DFT results

Within PET-MAD-S 1.6+D3(BJ) (machine-learned potential), trigonal GaY<sub>3</sub>N<sub>4</sub> in P3m1, trigonal (remark: doubtful: it relaxed to a cell whose proportions differ from the given one's by over 8%) is found to have a volume per atom of 15.7 Å3/atom. tetragonal Zr<sub>2</sub>Ir in I4/mcm, tetragonal was studied in DFT-LDA, where its volume per atom equals 19.2 Å3/atom. Within GGA-PBE, monoclinic LiCuAg<sub>6</sub>O<sub>4</sub> in C2, monoclinic (-1% biaxial strain in the (010) plane) (remark: doubtful: the cells may differ in a second way, such as a distortion that only some of them made, so their differences needn't come from the stated change) is found to have a volume per atom of 14.8 Å3/atom. trigonal MnNi<sub>2</sub>O<sub>3</sub> in P-3m1, trigonal was studied in CHGNet 0.3.0 (machine-learned potential), where its volume per atom equals 10.1 Å3/atom. Within GGA-PBEsol, orthorhombic Sn<sub>2</sub>SiGeSe<sub>8</sub> in Pmmm, orthorhombic is found to have a volume per atom of 24.9 Å3/atom. hexagonal MgCo<sub>6</sub>Ge<sub>6</sub> in P6/mmm, hexagonal was studied in SevenNet-l3i5 (machine-learned potential), where its volume per atom equals 13.2 Å3/atom. In experiments on MgCo6Ge6 (P6/mmm), the volume is 13.27 Å³/atom (diffraction). Within PET-MAD-S 1.6 (machine-learned potential), tetragonal SnAs<sub>2</sub>S<sub>2</sub>Te<sub>2</sub> in I-4m2, tetragonal is found to have a volume per atom of 25.3 Å3/atom. orthorhombic PtRuGeSi in Pmn2<sub>1</sub>, orthorhombic was studied in DFT-LDA, where its volume per atom equals 14.5 Å3/atom. Li7Pb2 in Cmmm was studied in GGA-PBE, where its volume per atom equals 18.7 Å3/atom. Measurements on Li7Pb2 (P-3m1) find a volume of 18.66 Å³/atom (diffraction). tetragonal Co<sub>2</sub>CuAl<sub>2</sub> in I4/mmm, tetragonal was studied in GGA-PBEsol, where its volume per atom equals 11.8 Å3/atom. Within MACE-MPA-0 (machine-learned potential), Ga5AsSb4 in Imm2 is found to have a volume per atom of 28.6 Å3/atom. ZrSi2-type hafnium disilicide was studied in r²SCAN, where its volume per atom equals 16.2 Å3/atom. Measurements on it find a volume of 16.23 Å³/atom (diffraction). Within vdW-DF, FeCoSi4 in R-3m (+2.4% uniaxial strain along [1-100]) is found to have a volume per atom of 13.7 Å3/atom. ZrGa2-type TiAl<sub>2</sub> (-1.5% biaxial strain in the (001) plane) was studied in GGA-PBEsol, where its volume per atom equals 15.3 Å3/atom. Measurements on unstrained TiAl2 (Cmmm) find a volume of 16.09 Å³/atom (diffraction). Within PET-OMat-S (machine-learned potential), YScTa2O8 in P2 (+0.75% biaxial strain in the (010) plane) is found to have a volume per atom of 12.6 Å3/atom. Within r²SCAN, rhombohedral SrSn<sub>2</sub>As<sub>2</sub> in R-3m, rhombohedral is found to have a volume per atom of 28.0 Å3/atom. In experiments on it, the volume is 27.27 Å³/atom (diffraction). Within WC, hexagonal ordered Hg<sub>0.5</sub>Zn<sub>0.5</sub>S in P6<sub>3</sub>mc, hexagonal (+2.4% uniaxial strain along [11-20]) is found to have a volume per atom of 22.7 Å3/atom. hexagonal ZrTa<sub>2</sub>Co<sub>3</sub>B<sub>5</sub> in P6<sub>3</sub>/mmc, hexagonal was studied in GGA-PBE, where its volume per atom equals 11.4 Å3/atom. stannite Cu2HgSnSe4 in I-42m (+3% uniaxial strain along [001]) was studied in SevenNet-l3i5 (machine-learned potential), where its volume per atom equals 25.7 Å3/atom. In experiments on unstrained Cu2HgSnSe4 (I-42m), the volume is 24.25 Å³/atom (diffraction). orthorhombic ordered SnS<sub>0.5</sub>Se<sub>0.5</sub> in Amm2, orthorhombic (at 2 GPa) was studied in DFT-LDA, where its volume per atom equals 23.2 Å3/atom. Within MACE-MPA-0 (machine-learned potential), KAg2AuO2 in Imm2 (remark: doubtful: it relaxed to a cell whose proportions differ from the given one's by over 8%) is found to have a volume per atom of 21.0 Å3/atom. Within EAM (force field), Ta2WCo9 in R3m (+1.5% uniaxial strain along [0001]) is found to have a volume per atom of 12.3 Å3/atom. Within PBE+D3(BJ), monoclinic ordered Mg<sub>0.5</sub>Zn<sub>0.5</sub>O in Pm, monoclinic is found to have a volume per atom of 12.0 Å3/atom. tetragonal Hf<sub>3</sub>VCN<sub>3</sub> in I4mm, tetragonal (+0.5% biaxial strain in the (001) plane) was studied in GGA-PBE (remark: doubtful), where its volume per atom equals 11.4 Å3/atom.